Simulation summary

Formula	Symmetry	expt.	Functional	Cell volume per atom [Å³/atom]
triclinic In2LiNaCl4	P1	-	r2SCAN+rVV10	26
tetragonal silver tungsten sulfide	I-42m	-	r2SCAN+rVV10	24
Sr6CuAg2	C2/m	-	r2SCAN meta-GGA	40
LiNiAcF6	P312	-	r2SCAN+U	14
monoclinic FeSrSbO5	C2/c	-	r2SCAN+U	14
monoclinic lanthanum tetraphosphate	C2/c	-	r2SCAN meta-GGA	15
orthorhombic InYbTlTe3	Cmcm	-	r2SCAN+rVV10	33
Mg7Sn2Bi2	Cmmm	-	r2SCAN meta-GGA	28
monoclinic InZnRbBr4	P2_1/m	-	r2SCAN+rVV10	33
monoclinic Cd2SrK2Se4	C2/m	-	r2SCAN+rVV10	30
monoclinic PbLi2K2O4	C2/m	-	r2SCAN meta-GGA	13
PtRuO4	P21/c	-	r2SCAN meta-GGA	11
rhombohedral Be2LiRbBr6	R-3	-	r2SCAN+rVV10	30
orthorhombic Zn5Au6Ni	Immm	-	r2SCAN meta-GGA	15
tetragonal Cu4Pd	I4/m	Cu4Pd (P42/m): volume 12.44 Å³/atom (diffraction)	r2SCAN meta-GGA	12
tetragonal MoTi5	P4/mmm	-	r2SCAN meta-GGA	17
TlZrTaO6	P42nm	-	r2SCAN meta-GGA	13
cubic CdRuGd4	F-43m	-	r2SCAN meta-GGA	27
tetragonal AgCuLa4	P4/mmm	-	r2SCAN meta-GGA	30
NaYMgWO6	P21	-	r2SCAN meta-GGA	11
monoclinic Ga3Cu3Te4Se2	C2	-	r2SCAN+rVV10	25
orthorhombic Ag6La5Sr	Cmmm	-	r2SCAN meta-GGA	28
orthorhombic BiCaLi	Pnma	-	r2SCAN+rVV10	26
monoclinic Au2Sr6N	P2_1/c	-	r2SCAN meta-GGA	34
La3Mg7Ir4	C2/m	-	r2SCAN meta-GGA	22
BaHf4S8	R-3m	-	r2SCAN+rVV10	26
SrIrZn	Imma	-	r2SCAN meta-GGA	19
monoclinic CoAgLiCl6	C2/c	-	r2SCAN+U	21
monoclinic CaMgTe2O6	C2/c	-	r2SCAN meta-GGA	17
orthorhombic Au4CeSi2	Cmmm	-	r2SCAN meta-GGA	19
orthorhombic BiCu5La12	Immm	-	r2SCAN meta-GGA	30
trigonal TlNaTeF6	P-31c	-	r2SCAN meta-GGA	19